DFT results

Ti4Co3Cu (Pmmm) / optB88-vdW / magnetization M: 0.18 μB/atom
Li3CoO4 (Cmmm), on the lattice of Li3IrO4 / AM05+SOC / magnetization M: 0.25 μB/atom
GaAlMnTi (I4/mmm, #139) / r2SCAN / magnetization M: 0.81 μB/atom
RhNi$_{3}$ (Pm$\bar{3}$m, #221) / optPBE-vdW / magnetization M: 0.65 μB/atom
FeMnB$_{2}$ (Amm2, #38), (001) plane strained biaxially by +4.5% / HISS / magnetization M: 1.46 μB/atom; vs expt.: unstrained FeMnB2 (alloy, Pnma): saturation moment per atom = 0.6816 μB (magnetometry)
Fe2AlGa3O8 (R-3m) / PBEsol (remark: not the ground state) / magnetization M: 0.57 μB/atom
Ni$_{2}$FeMn$_{3}$ (P4/mmm, #123) / HSE06 (remark: doubtful: it relaxed to a cell whose proportions differ from the given one's by over 8%) / magnetization M: 2.82 μB/atom
AuV (P4/nmm, #129), P = 8 GPa / r²SCAN+SOC / magnetization M: 0.42 μB/atom
CoRh2Pt (I-4m2), on the lattice of RuRh2Pt / MS0 / magnetization M: 0.69 μB/atom
perovskite gadolinium scandium oxide, uniaxial strain ∥ [100]: +3%, transverse dimensions constant / B1WC / magnetization M: 1.40 μB/atom
RhKF$_{6}$ (R$\bar{3}$, #148) / MS0 / magnetization M: 0.25 μB/atom
vanadium(IV) selenide (VSe$_{2}$) (R3m, #160) / r²SCAN+D3(BJ)-ATM / magnetization M: 0.33 μB/atom
monostrontium ruthenate (SrRuO$_{3}$) (I4/mcm, #140), +2% [001] uniaxial strain / mBEEF / magnetization M: 0.40 μB/atom; vs expt.: unstrained SrRuO3 (Pnma): saturation moment per atom = 0.32 μB
FeCsF$_{6}$ (R$\bar{3}$m, #166) / B3LYP / magnetization M: 0.38 μB/atom
MnCaBr$_{5}$Cl (P1, #1) / r²SCAN+rVV10 / magnetization M: 0.38 μB/atom
RhAu (P$\bar{6}$m2, #187) / HSE06 / magnetization M: 0.68 μB/atom
YCo2P2 (Fmmm) / LDA / magnetization M: 0.21 μB/atom
CaCuF4 (P21/c) / r2SCAN / magnetization M: 0.17 μB/atom
VNi$_{2}$AgS$_{4}$ (P$\bar{4}$2m, #111) / r²SCAN+rVV10 / magnetization M: 0.25 μB/atom
FeWV$_{2}$Ta$_{2}$ (P4mm, #99) / r²SCAN+rVV10 (remark: doubtful) / magnetization M: 0.01 μB/atom
NiO (R-3m), -3% uniaxial strain along [1-100] / HSE06 / magnetization M: 0.00 μB/atom
half-Heusler CoMnTe, -1.5% [111] uniaxial strain / TPSS / magnetization M: 1.33 μB/atom
MnPtS4 (P-1) / HSE06 / magnetization M: 0.00 μB/atom
VMoS$_{2}$Se$_{2}$ (P3m1, #156) / r2SCAN / magnetization M: 0.16 μB/atom